Q: What does r2SCAN meta-GGA give for InLaRb₂O₄ in P2/m?
A: The mean atomic volume is 18 Å³ per atom.

Task: estimate the HSE06 hybrid DFT result for fergusonite yttrium niobate (shear strain of +3.38% between the [100] and [010] directions).
Answer: calculated band gap Eg 5.3 eV
When unstrained YNbO4 (monoclinic fergusonite, C2/c) is measured, the band gap is 4.55 eV (powder, UV-vis diffuse reflectance).

Q: What does HISS give for CePd2Al3In5 in Cm (+1.5% biaxial strain in the (100) plane)?
A: The calculated band gap Eg is 0.0 eV.

Task: estimate the HSE06 hybrid DFT result for BiSr₂SbO₄BrCl in Pm (at 4 GPa).
Answer: mean atomic volume 20 Å³ per atom

Task: estimate the r2SCAN meta-GGA result for MnCu₂GeS₄ in I4̄2m (ε_biax = +2% in the (001) plane).
Answer: magnetic moment per atom 0.6 μB/atom

Task: estimate the r2SCAN meta-GGA result for La2NiVO6 in R-3.
Answer: magnetic moment per atom 0.1 μB/atom

Task: estimate the DFT (PBEsol) result for NiIr₅ in P4/mmm (fixed Ir₅Pt cell).
Answer: average DOS within approximately ±0.2 eV of the Fermi level 1.208 states/eV per atom

Task: estimate the DFT (PBEsol) result for Ga₂Ru in Fddd (ε_biax = +1% in the (001) plane).
Answer: calculated band gap Eg 0.2 eV
When unstrained Ga2Ru (Fddd) is measured, the optical gap is 0.85 eV (300 K, direct).

Q: What does vdW-DF2 give for cobalt(III) selenide in P2₁/m (+1% axial strain in the [001] direction)?
A: The average DOS within approximately ±0.2 eV of the Fermi level is 0.526 states/eV per atom.

Q: What does r2SCAN meta-GGA give for CeCuO3 in R-3c?
A: The formation energy is -2.4 eV atom⁻¹.

Task: estimate the DFT-LDA result for SnAuAg₂ in P3m1 (fixed Ag₂CuSn cell) (remark: doubtful).
Answer: mean magnitude of the group velocity on the Fermi surface 10.31 10⁵ m/s

Task: estimate the r2SCAN meta-GGA result for Pb₂SnZn₆Sc₆ in C2/m.
Answer: mean atomic volume 20 Å³ per atom

Q: What does HSE06+D3 give for Sc₂Sb₂Se₃Te₃ in Pm (at 2 GPa)?
A: The calculated direct gap Eg,dir is 0.682 eV.

Q: What does optB88-vdW give for 4H-ZnS in P63mc (+1.8% shear strain between [0001] and [1-100])?
A: The CBM effective mass is 0.16 m_e.
Experiment gives unstrained ZnS (F-43m) an electron mass of 0.2 m_e (infrared cyclotron resonance in pulsed fields).

Q: What does mBEEF give for Rh₂SrBaO₆ in P3m1?
A: The mean atomic volume is 14 Å³ per atom.

Q: What does MS-PBEl give for Au₄Ba₃Sr in P3m1?
A: The mean atomic volume is 41 Å³ per atom.

Task: estimate the evGW@r2SCAN result for hafnia in Pbcn.
Answer: calculated band gap Eg 7.3 eV
Measurements on HfO2 (phase not stated) find a band gap of 5.65 eV (indirect).

Q: What does r2SCAN meta-GGA give for Zn₂Mg₂S₃Te in R3m?
A: The CBM effective mass is 0.21 m_e.

Q: What does DFT (PBEsol) give for InRhNbLi in F4̄3m (fixed LiNbRhAl cell)?
A: The bulk modulus is 223 GPa.

Q: What does DFT (PBEsol) give for MnPdP in P-62m (spins 120° order)?
A: The average DOS within approximately ±0.2 eV of the Fermi level is 0.611 states/eV per atom, the max. atomic spin moment ms is 2.946 μ_B and the energy difference ΔE with respect to the FM-initialised solution is 27.21 meV per Mn atom.

Task: estimate the r2SCAN meta-GGA result for Al₂Rh in I4/mmm.
Answer: formation energy -0.8 eV atom⁻¹

Task: estimate the rev-vdW-DF2 result for Mo₂O₂ICl₇ in P1 (at 2 GPa) (remark: doubtful).
Answer: harmonic mean of the directional hole effective masses 2.356 m_e

Task: estimate the GLLB-SC result for Cd₆S₂Se₃Te in Pm (-0.8% axial strain in the [001] direction).
Answer: calculated direct gap Eg,dir 1.127 eV

Q: What does DFT (PBEsol) give for GaNiIrCd in F4̄3m?
A: The lowest zone-center optical phonon frequency (negative if imaginary) is 127.3 cm⁻¹.